DFT results

formula	symmetry	system	theory	remark	result	experimental value
L12 Rh3Ti	-	-	PET-OMAD-S (machine-learned potential)	-	bulk modulus 233 GPa	-
hcp rhenium	-	-2.4% biaxial strain in the (0001) plane	PBE	doubtful	mean Fermi velocity 5.713 10⁵ m/s	-
trigonal Al2GaN3	P3m1, no. 156	-3% biaxial strain in the (0001) plane	rSCAN	-	energy relative to the unstrained cell 32.56 meV/atom; mean in-plane stress, positive in tension -16.90 GPa	-
α-tungsten monocarbide	-	+2% biaxial strain in the (0001) plane	PBE	-	density of states within about 0.2 eV of the Fermi level 0.163 states/eV per atom; mean Fermi velocity 4.936 10⁵ m/s; Drude plasma energy (mean over directions) 3.187 eV; Drude plasma energy (in the basal plane) 3.380 eV; Drude plasma energy (along c) 2.761 eV; resistivity times mean free path, ρλ (mean over directions) 25.26 10⁻¹⁶ Ω m²	-
KTaO3	Pm-3m	+1% biaxial strain in the (001) plane	LAK	-	energy relative to the unstrained cell 3.258 meV/atom; mean in-plane stress, positive in tension 4.731 GPa	-
AlB2-type TiB2	P6/mmm	-	PBE	-	volume 9 Å³/atom	volume 8.55 Å³/atom (diffraction)
CdH2O2	P-3m1	-	PBE	-	mean electron effective mass 0.32 m_e	-
NaCl-type barium monosulfide	-	at 3 GPa	PBEsol+D3(BJ)	-	volume 29 Å³/atom	BaS (Fm-3m) at ambient pressure: volume 32.58 Å³/atom (diffraction)
rhombohedral ordered InSe0.5S0.5	R3m, no. 160	-	rev-vdW-DF2	-	hole mass (harmonic mean over directions) 0.216 m_e; shear modulus (Hill average) 15.42 GPa; Young's modulus (Hill average) 38.89 GPa; elastic constant C11 67.74 GPa; elastic constant C12 21.63 GPa	-
β-cristobalite silicon(IV) oxide	I-42d, no. 122	-4.5% biaxial strain in the (110) plane, other dimensions held	PBEsol	-	energy relative to the unstrained cell 16.64 meV/atom; mean in-plane stress, positive in tension -3.912 GPa	-
hexagonal ordered Ta0.5Nb0.5N	P-6m2, no. 187	-	PBEsol	without LO-TO splitting	highest zone-center phonon frequency 617 cm-1	-
trigonal ordered In0.5Al0.5N	P3m1, no. 156	+1.6% biaxial strain in the (0001) plane, other dimensions held	PBEsol	-	mean distance to the nearest neighbour 1.972 Å; shortest distance from In to its first shell of neighbours 2.114 Å; longest distance from In to its first shell of neighbours 2.196 Å	-
tetragonal ordered Ti0.5Zr0.5C	I41/amd, no. 141	-	PBEsol	-	elastic constant C33 517.0 GPa; elastic constant C44 153.2 GPa; Poisson's ratio (Hill average) 0.219; longitudinal speed of sound in a polycrystal 8.904 km/s; transverse speed of sound in a polycrystal 5.341 km/s; elastic Debye temperature 782.1 K	-
tetragonal K2PtBr4 (potassium bromoplatinite)	P4/mmm, no. 123	+1% biaxial strain in the (001) plane	HSE06@PBE	-	computed band gap 2.7 eV	-
tetragonal BLiO4Pb	I-4, no. 82	-	PBEsol	-	long-wavelength refractive index (mean over directions) 2.151	-
tetragonal N4NbTiZr2	P4/mmm, no. 123	-	PBEsol	-	elastic constant C33 598.5 GPa; elastic constant C44 132.8 GPa; Poisson's ratio (Hill average) 0.258; longitudinal speed of sound in a polycrystal 8.424 km/s; transverse speed of sound in a polycrystal 4.813 km/s; elastic Debye temperature 717.9 K	-